Computed values

Q: What does DFT-HSE06 give for wurtzite zinc telluride?
A: The calculated energy band gap is 2.26 eV.
In experiments on ZnTe (P63mc), the band gap is 2.3 eV (nanostructure, micro-photoluminescence of single nanowires at room temperature).

Q: What does r²SCAN+rVV10 give for the (100) surface of YSb3Se6 [P21/m]?
A: The surface energy γ is 0.27 J m-2.